When Sr4GeTeI2 (space group P2/m) (uniaxial strain ∥ [100]: +1.5%) is calculated with DFT (r2SCAN), the atomic volume is 39 Å3/atom.
When L21 GaMnCo2 (-2% isotropic strain within the (111) plane) is calculated with DFT (PBEsol), the atomic volume is 11 Å3/atom.
When V2NiPd5 (space group I4/mmm) is calculated with DFT (PBEsol), the atomic volume is 14 Å3/atom.
When TaGaSr2O6 (space group C2/m) is calculated with OFR2, the atomic volume is 12 Å3/atom. Experimentally, TaGaSr2O6 (I4/m) has a volume of 12.27 Å³/atom (298 K, diffraction).
When GaPt2Mg2 (space group C2/m) is calculated with DFT (PBEsol), the atomic volume is 17 Å3/atom.
We ran DFT (r2SCAN) on VGaF3 (space group Pm-3m) and found that its atomic volume is 14 Å3/atom.
We ran SevenNet-l3i5 (machine-learned potential) on Ga2NiRh3 (space group Cmmm) and found that its atomic volume is 14 Å3/atom.
When ordered PbSn0.5Ge0.5P2 (space group I-4) is calculated with DFT (PBEsol), the atomic volume is 24 Å3/atom.
We ran hybrid DFT (HSE06) on PbSnPt2Mg4Sr2 (space group Amm2) and found that its atomic volume is 25 Å3/atom.
When 10H-SiC (space group P3m1) (+1% biaxial strain in the (10-10) plane) is calculated with GFN1-xTB (tight binding), the atomic volume is 11 Å3/atom. Experiment gives unstrained SiC (P3m1) a volume of 10.34 Å³/atom (diffraction).
We ran DFT (r2SCAN) on ordered AlP0.25As0.75 (space group R3m) and found that its atomic volume is 22 Å3/atom.
When CaKRbO2 (space group I4mm) is calculated with DFT (r2SCAN), the atomic volume is 25 Å3/atom.
When IrV (space group P2_1/m) is calculated with DFT (r2SCAN), the atomic volume is 14 Å3/atom. Experiment gives IrV (P4/mmm) a volume of 13.79 Å³/atom (diffraction).
We ran Tersoff (force field) on Ge2Si (space group Imm2) and found that its atomic volume is 22 Å3/atom.
We ran SevenNet-0 (machine-learned potential) on GaCuAg (space group P-6m2) and found that its atomic volume is 15 Å3/atom.
We ran r2SCAN+SOC on Ti2NbPd (space group Fm-3m) and found that its atomic volume is 16 Å3/atom.
We ran DFT (PBEsol) on AlZnBS4 (space group I-4) and found that its atomic volume is 18 Å3/atom.
We ran DFT (LDA) on SnSe2O6 (space group P2_1/c) (+1.2% isotropic strain within the (100) plane) and found that its atomic volume is 14 Å3/atom.
When RbCdF2Cl (space group P4mm) is calculated with MS-PBEl, the atomic volume is 25 Å3/atom.
We ran DFT (r2SCAN) on GaNb (space group Cmcm) and found that its atomic volume is 16 Å3/atom.
We ran HSE06+D3(BJ) on HfNI (space group P4/nmm) and found that its atomic volume is 21 Å3/atom.
When GaKSi (space group P-6m2) is calculated with PET-MAD-S 1.6 (machine-learned potential), the atomic volume is 27 Å3/atom.
When Li2InAlSe4 (space group I-4) is calculated with DFT (r2SCAN), the atomic volume is 25 Å3/atom.
We ran N12 on CoRuVSi3 (space group R3m) (+2% isotropic strain within the (0001) plane) and found that its atomic volume is 14 Å3/atom.
We ran PET-OMAD-S (machine-learned potential) on L12 Ir3Nb and found that its atomic volume is 15 Å3/atom. When Ir3Nb (Pm-3m) is measured, the volume is 14.72 Å³/atom (diffraction).
We ran r2SCAN+rVV10 on SnCu2Au2Sb (space group I4mm) and found that its atomic volume is 18 Å3/atom.
When inverse perovskite AlTi3N is calculated with OFR2, the atomic volume is 14 Å3/atom.
When Nb3N2 (space group R-3c) is calculated with MACE-MPA-0 (machine-learned potential), the atomic volume is 13 Å3/atom.
When Bi2CuRuO6 (space group R3) (at 2 GPa) is calculated with hybrid DFT (HSE06) (remark: not the ground state), the atomic volume is 13 Å3/atom.
When PbSnBa2O6 (space group C2/m) is calculated with MACE-MPA-0 (machine-learned potential), the atomic volume is 16 Å3/atom.
When YNi (space group Cmcm) is calculated with rev-vdW-DF2 (remark: doubtful: it relaxed to a cell whose proportions differ from the given one's by over 8%), the atomic volume is 20 Å3/atom. Experiment gives YNi (Pnma) a volume of 20.34 Å³/atom (diffraction).
We ran DFT (PBEsol) on Cu2Mg3Sr (space group P6/mmm) and found that its atomic volume is 22 Å3/atom.